TiMnO4 [Cmmm]; rVV10; net magnetic moment 0.5 μB per atom
Sc1 Te2 Tl1 [I4/mcm]; GGA-PBEsol (remark: doubtful: the cell is unstable against strain in DFT); elastic constant C11 35.39 GPa; elastic constant C12 13.18 GPa; elastic constant C13 16.21 GPa; elastic constant C33 66.03 GPa; elastic constant C44 -6.30 GPa
Cu1 Mg2 [Fddd], +1% uniaxial strain parallel to [010]; GGA-PBEsol; calculated band gap 0.0 eV [observed: unstrained Cu1 Mg2 (Fddd): band gap = 0 eV (metallic, no gap)]
As1 Mg6 Sb3 [R-3m]; GGA-PBEsol; formation energy -0.3 eV per atom
MgCdIn4S8 [F-43m], on the lattice of MgCdIn4Se8; r²SCAN; calculated band gap 1.3 eV
S2 W1, atomically thin sheet, -2% in-plane biaxial strain; r²SCAN; energy relative to the unstrained cell 15.05 meV/atom; mean in-plane stress, positive in tension -4.177 N/m
Te2 Zr1 [P-3m1], biaxially strained by +1% in the (0001) plane; PBE+D3(BJ) (remark: without LO-TO splitting); highest zone-center phonon frequency 221 cm⁻¹
CaY [Pm-3m], -1% uniaxial strain along [110]; vdW-DF-cx; volume 34 Å³ per atom
Cu3 Ge1 [Pm-3m]; PET-OMat-S (machine-learned potential); bulk modulus 114 GPa
HT-clinoenstatite MgSiO3, -2% uniaxial strain parallel to [001]; GGA-PBE; volume 11 Å³ per atom [observed: unstrained MgSiO3 (Pbca): volume = 10.41 Å³/atom (diffraction)]
Fe1 Ni1 Pd1 Pt1 [Pmmm]; GGA-PBE; net magnetic moment 1.2 μB per atom
Li2 O6 Ta1 V1 [R3]; TPSS (remark: doubtful: it includes the strain energy of another functional's geometry); formation energy -2.5 eV per atom
In2 O2 Te1 [I4/mmm]; GGA-PBE; density of states within about 0.2 eV of the Fermi level 0.216 states/eV per atom
Ir; rev-vdW-DF2; density of states within about 0.2 eV of the Fermi level 0.914 states/eV per atom; mean Fermi velocity 7.878 10⁵ m/s; shear modulus (Hill average) 236.2 GPa; Young's modulus (Hill average) 583.3 GPa; elastic constant C11 617.4 GPa; elastic constant C12 241.0 GPa [observed: shear modulus = 210 GPa (fcc), Young's modulus = 528 GPa (fcc), C11 = 600 GPa (single crystal, 294 K), C12 = 242 GPa (fcc, 298 K)]
NiAs-type BiRh; WC; density of states within about 0.2 eV of the Fermi level 0.664 states/eV per atom; mean Fermi velocity 5.940 10⁵ m/s
O6 Pb2 Sn1 Zr1 [P4mm], (110)-plane biaxial strain: +1%, cell clamped out of plane; GGA-PBEsol; hole mass (harmonic mean over directions) 1.049 m_e; energy relative to the unstrained cell 2.411 meV/atom; mean in-plane stress, positive in tension 3.101 GPa
S2 Se2 Si1 Sn1, atomically thin sheet; HSE06@PBE (remark: doubtful); ionization potential 6.1 eV
Sb2GaAs3 [I-4m2]; r²SCAN; calculated band gap 0.0 eV
In2GaAl3P6 [P-4m2], -1% biaxial strain in the (110) plane; GGA-PBEsol; hole mass (harmonic mean over directions) 0.260 m_e; energy relative to the unstrained cell 1.590 meV/atom; mean in-plane stress, positive in tension -1.175 GPa
Mg2 S3 Se1 Zn2 [P3m1], biaxially strained by +2.4% in the (10-10) plane; GGA-PBEsol; hole mass (harmonic mean over directions) 0.552 m_e; energy relative to the unstrained cell 7.304 meV/atom; mean in-plane stress, positive in tension 2.386 GPa
Ga1 In1 Se2 [R3m], biaxially strained by +3% in the (0001) plane; PBE+D3(BJ); strain normal to the (0001) plane -2.251 %
VSnS2Se2 [P3m1], +2.25% biaxial strain in the (0001) plane; PBE+D3(BJ); calculated band gap 0.0 eV
Ga1 Ge2 V1 [P3m1]; GGA-PBE; calculated band gap 0.0 eV
Hf1 O8 Zr3 [Pm], in the HfV3O8 lattice; GGA-PBEsol; mean distance to the nearest neighbour 1.973 Å; mean distance from the Zr site to its 5 nearest neighbours 2.025 Å
CrFePtNi [Pmm2], +1.5% biaxial strain in the (100) plane; revTPSS; density of states within about 0.4 eV of the Fermi level 0.914 states/eV per atom; largest spin moment on one atom 2.873 μB
Ga1 In1 P1 Sb1 [P3m1]; PET-OMat-S (machine-learned potential); volume 28 Å³ per atom
Hf1 O6 Ru1 Sr2 [P4/mbm], (001)-plane biaxial strain: +2%, cell clamped out of plane; r²SCAN; calculated band gap 0.0 eV
As2 Ga3 N1, atomically thin sheet; GGA-PBEsol; electron affinity 4.5 eV
S2 V1 [P-3m1], biaxially strained by +3.6% in the (0001) plane; PBE+D3(BJ); lowest optical phonon at the zone centre (negative if imaginary) 202.2 cm⁻¹
Al1 In2 N6 Sc3 [C2/m]; GGA-PBE; hole mass (harmonic mean over directions) 0.308 m_e
F1 Fe1 O3 Se1 [P21/c]; r²SCAN; net magnetic moment 0.0 μB per atom
Hg2 S1 Te1 [R3m]; LDA; elastic constant C33 87.02 GPa; elastic constant C44 10.76 GPa; Poisson's ratio (Hill average) 0.384; longitudinal speed of sound in a polycrystal 2.976 km/s; transverse speed of sound in a polycrystal 1.290 km/s; elastic Debye temperature 140.9 K